| crystal | space group | case | functional | remark | result | measured |
|---|---|---|---|---|---|---|
| HfRu | R-3m | - | DFT (PBEsol) | - | a 4.527 Å; c-axis length 5.549 Å; crystal density 14.14 g/cm3; mean nearest-neighbour distance 2.773 Å; avg. distance from Hf to its 8 NNs 2.773 Å | - |
| Mg<sub>2</sub>AuCu<sub>3</sub> | R-3m | neutral Mg-on-Au antisite, under -0.75% of biaxial strain in the (0001) plane ({111} on the underlying cubic axes), 24-atom cell, from the pure elements | DFT (PBE) | - | formation energy E<sub>f</sub> 0.96 eV | - |
| TaSnSe<sub>4</sub> | P-3m1 | - | r2SCAN+rVV10 | - | DOS near E<sub>F</sub> (about ±0.4 eV) 0.307 states/eV per atom | - |
| alpha-germanium(II) selenide | Pnma | 2D sheet, 1 layer | HSE06@PBE | - | computed band gap 1.60 eV | GeSe (Pnma): band gap 1.26 eV (nanostructure, 4 layers, diffuse reflectance) |
| Cd3ZnSe4 | P3m1 | - | DFT (PBEsol) | - | a 4.207 Å; c-axis length 13.86 Å | - |
| InAlGaAs<sub>3</sub> | C222<sub>1</sub> | - | r2SCAN meta-GGA | - | m<sub>h</sub>* (harmonic average over directions) 0.152 mₑ; Voigt–Reuss–Hill shear modulus 38.95 GPa; Hill-averaged Young's modulus 98.13 GPa; maximum zone-centre phonon frequency ω<sub>max</sub> of the modelled cell 349.4 cm-1 | - |
| Li<sub>3</sub>Zn<sub>2</sub>SbO<sub>6</sub> | C2/m | - | DFT (PBE) | - | a 5.320 Å; cell parameter along the b axis 9.157 Å; c-axis length 5.260 Å; crystal density 5.102 g/cm3; mean nearest-neighbour distance 2.076 Å; angle between the a and c axes of the conventional cell 110.3 deg | - |
| tetradymite-type Sb<sub>2</sub>SeTe<sub>2</sub> | R-3m | 2D sheet, 1 layer | PBE+D3(BJ) | - | heat of formation -0.10 eV per atom | - |
| RuFe<sub>2</sub>Ni<sub>3</sub> | P4/mmm | - | PET-OMat-S (machine-learned potential) | - | volume 11.7 Å^3/atom | - |
| SrSnP | P4/nmm | (100) face, 8.6 Å film | DFT (PBEsol) | - | mean nearest-neighbour distance 2.624 Å; film thickness measured between the outermost atomic centers 6.438 Å; closest atom–atom distance 2.397 Å | - |
| ordered In<sub>0.5</sub>Al<sub>0.5</sub>P<sub>0.5</sub>As<sub>0.5</sub> | P3m1 | neutral Al-site vacancy, 36-atom cell, from the pure elements | MACE-MPA-0+D3(BJ) (machine-learned potential) | - | formation energy E<sub>f</sub> 3.12 eV | - |
| Ca2PI | R-3m | (11-20) surface, 4.3 Å film | AM05 | - | E<sub>vac</sub> − E<sub>CBM</sub> 1.44 eV | - |
| orthorhombic tridymite (silicon(IV) oxide) | C222<sub>1</sub> | - | MACE-MPA-0 (machine-learned potential) | - | volume 15.8 Å^3/atom | volume 15.08 Å³/atom (diffraction) |
| Zn5S3Se2 | Cm | neutral S vacancy (site 1 of 3), 30-atom cell, from the pure elements | PET-OMAD-S (machine-learned potential) | - | formation energy E<sub>f</sub> 3.65 eV | - |
| ordered Ta<sub>0.25</sub>Nb<sub>0.75</sub> | Fm-3m | (110) face, 6.9 Å film | DFT-LDA | - | DOS near E<sub>F</sub> (about ±0.2 eV) 1.318 states/eV per atom | - |
| niobium(II) oxide | Pm-3m | - | r2SCAN meta-GGA | - | DOS near E<sub>F</sub> (about ±0.4 eV) 0.370 states/eV per atom | - |
| CsRb<sub>3</sub>IrCuC<sub>4</sub> | P3m1 | - | DFT (PBEsol) | - | volume 26.1 Å^3/atom | - |
| ZrPtSi | Pnma | - | DFT (PBE) | - | volume 16.6 Å^3/atom | volume 16.17 Å³/atom (295 K, diffraction) |
| rhombohedral PbCdI₄ | R3̄m, no. 166 | neutral missing iodine atom (next to 3 Cd), relative to the pure elements, supercell of 24 atoms | PBE+D3(BJ) | - | formation energy E<sub>f</sub> 3.06 eV | - |
| SnO2 | P3121 | (0001) surface, 8.3 Å film | HSE06@PBE | - | E<sub>vac</sub> − E<sub>CBM</sub> 5.38 eV | SnO2 (P42/mnm): electron affinity 4.8 eV |
| NbW<sub>3</sub>Se<sub>8</sub> | P-6m2 | neutral W-on-Se antisite (site 2 of 4), 36-atom cell, from the pure elements | r2SCAN+rVV10 | - | formation energy E<sub>f</sub> 5.89 eV | - |
| Ga<sub>5</sub>AlN<sub>6</sub> | P3m1 | neutral N-site vacancy (site 4 of 6), 48-atom cell, from the pure elements | MACE-MPA-0 (machine-learned potential) | - | formation energy E<sub>f</sub> 3.47 eV | - |
| Bi<sub>3</sub>SbO<sub>4</sub>Br<sub>4</sub> | I4mm | - | DFT-LDA | - | volume 19.6 Å^3/atom | - |
| hawleyite (cadmium(II) sulfide) | - | (110) face, 8.4 Å film | DFT-LDA | doubtful: it includes the strain energy of another functional's geometry | specific surface energy 0.50 J/m² | - |